DFT results

## Pt₅Cu₄Sb in P4/m
a Pourbaix diagram (r2SCAN, with tabulated energies of ions and oxides) results
fraction of non-O, non-H atoms dissolved or released as gas at pH 1 and 0.8 V: 40 %
volume of oxygen-bearing solid decomposition products relative to the original volume at 0.8 V and pH 1: 0.3
ΔG_pbx (pH 1, 0.8 V): 0.48 eV/atom

## PtTeSe in P3m1
a Pourbaix diagram results
fraction of non-O, non-H atoms dissolved or released as gas at pH 1 and 0.8 V: 67 %
volume of oxygen-bearing solid decomposition products relative to the original volume at 0.8 V and pH 1: 0.0
ΔG_pbx (pH 1, 0.8 V): 0.40 eV/atom